DFT results

tetragonal TaNa$_3$Se$_4$ [I$\bar{4}$2m], at 1.5 gigapascals by sX-LDA => theoretical smallest direct gap 2.941 eV
rhombohedral InRbS$_2$ [R$\bar{3}$m] by r²SCAN => theoretical smallest direct gap 2.556 eV
Li2Ta2SeS3 [P3m1] by r2SCAN+rVV10+SOC => theoretical smallest direct gap 1.317 eV
trigonal SnHfS$_4$ [P3m1], biaxially strained by +0.75% in the (0001) plane by GW (G0W0 from HSE06) => theoretical smallest direct gap 2.991 eV
SrO2 [C2/c] by GGA-PBEsol => theoretical smallest direct gap 3.229 eV
cubic TaAlBa$_2$O$_6$ [Fm$\bar{3}$m], +1.5% [001] uniaxial strain, lateral dimensions fixed by CAM-B3LYP => theoretical smallest direct gap 8.262 eV
tetragonal B$_4$CO$_4$ [I$\bar{4}$], at 5 gigapascals by LC-ωPBE => theoretical smallest direct gap 12.99 eV
rhombohedral CdPb$_4$STe$_4$ [R$\bar{3}$m], (0001) in-plane biaxial strain of +1.6%, no out-of-plane cell relaxation by DD-r2SCANH => theoretical smallest direct gap 1.164 eV
trigonal Zr$_2$Hf$_2$S$_3$Se$_5$ [P3m1], biaxially strained by -1.5% in the (0001) plane by HISS => theoretical smallest direct gap 2.017 eV
Mg2Si [Fm-3m], +3% biaxial strain in the (110) plane by HSE => theoretical smallest direct gap 1.983 eV, energy relative to the unstrained cell 15.37 meV/atom, mean in-plane stress, positive in tension 3.663 GPa; vs measured: unstrained Mg2Si (Fm-3m): smallest direct gap 2.17 eV
Ta3NbCo4Ge4 [P-43m], -0.5% uniaxial strain along [110] by HSE12 => theoretical smallest direct gap 2.151 eV, energy relative to the unstrained cell 0.362 meV/atom, uniaxial stress, positive in tension -1.561 GPa
Pb2TiSiO6 [P4/mmm] by r²SCAN => theoretical smallest direct gap 1.228 eV
trigonal ZnLiRbO$_2$ [P3m1], with the lattice vectors of KLiZnO$_2$ by HSE => theoretical smallest direct gap 3.630 eV
tetragonal AlGa$_2$P$_3$ [I$\bar{4}$m2], at 6 gigapascals by HSE => theoretical smallest direct gap 2.470 eV
tetragonal GaAgMg$_2$Te$_4$ [I$\bar{4}$2m], uniaxial strain ε = +4.5% along [001] by r²SCAN => theoretical smallest direct gap 1.677 eV
4H-SnS2 [P63mc], +2.25% shear strain between [1-100] and [11-20] by HSE06+D3 => theoretical smallest direct gap 2.516 eV, energy relative to the unstrained cell 1.818 meV/atom, shear stress 1.093 GPa; vs measured: unstrained SnS2 (P-3m1): smallest direct gap 2.88 eV (optical measurement)